Compound	Symmetry	System	Functional	Remark	Computed band gap [eV]	expt.
CuCd$_{2}$GaS$_{4}$ (010)	Cm, #8	5.8 Å thick	hybrid DFT (HSE06)	-	1.98	-
Nb$_{6}$Cu$_{7}$ (10-11)	R-3m, #166	12.6 Å thick	HISS	-	0.00	-
ZrW$_{4}$Mo$_{5}$ (101)	P4/mmm, #123	6.2 Å thick	HISS	-	0.00	-
HfTaSi$_{2}$C$_{4}$ (11-20)	P3m1, #156	8.1 Å thick	DFT (r2SCAN)	-	0.00	-
MgPt2Al	I4/mmm	(100) surface, 10.2 Å film	HSE03+SOC	-	0.00	-
Pb$_{3}$S$_{2}$Br$_{2}$ (110)	C2/m, #12	8.0 Å thick	sX-LDA	-	2.54	-
Zn2CdHgSe4	I-42m	-	hybrid DFT (HSE06)	-	1.33	-
Ca$_{2}$Li$_{8}$AsP$_{3}$	Pm, #6	-	CAM-B3LYP	-	4.41	-
NbCo	P21/m	-	hybrid DFT (HSE06)	-	0.00	-
La$_{3}$SnSb$_{2}$ (010)	Immm, #71	9.7 Å thick	HSE12s	-	0.00	-
Zr$_{4}$GeC$_{2}$As (11-20)	P-6m2, #187	5.0 Å thick	hybrid DFT (HSE06)	-	0.00	-
Y4PdCu2Zn	-	(11-20) film, about 7 Å thick ({110} on the underlying cubic axes), with Au for the outermost Cu	MS-PBEl	-	0.00	-
LaRhAl$_{2}$	-	film, in (001) orientation,, with a thickness of about 11 Å, orientation given in the ordered crystal's own axes	hybrid DFT (HSE06)	-	0.00	-
Nb$_{8}$Mn	I4/mmm, #139	-	optPBE-vdW	-	0.00	-
Zr$_{4}$Ag$_{3}$ (100)	I4/mmm, #139	8.4 Å thick	v2-sregTM	-	0.00	-
GaS (gallium(II) sulfide)	C2/m, #12	-	rVV10	-	1.33	GaS (phase not stated): band gap 2.53 eV (single crystal, 298 K, indirect)
FeNiB2	P21/m	(010) surface, 7.5 Å film	DFT (PBEsol)	-	0.00	-
Cu$_{2}$MoCl$_{6}$	R3, #146	two-dimensional structure, 1 layer thick	rVV10	-	0.00	-
Mg$_{2}$ZnAl$_{3}$Sb$_{3}$Te$_{3}$	Cm, #8	-	DFT (r2SCAN)	-	1.92	-
Rb (rubidium)	I4/mmm, #139	-	HISS	-	0.00	Rb (phase not stated): band gap 0 eV (a metal, no gap)
Fr$_{2}$NbSeBr$_{5}$	I4mm, #107	-	HSE12	-	2.75	-
Sr$_{2}$P	R-3m, #166	-	MS-B86bl	-	0.00	-
Ru3Co2Cu	Amm2	(010) surface, 3.9 Å film	DFT (r2SCAN)	doubtful	0.00	-
Ba$_{2}$IrO$_{4}$	I4/mmm, #139	-	HSE03	-	0.00	Ba2IrO4 (I4/mmm): band gap 0.11 eV (film, 295 K, optical absorption edge)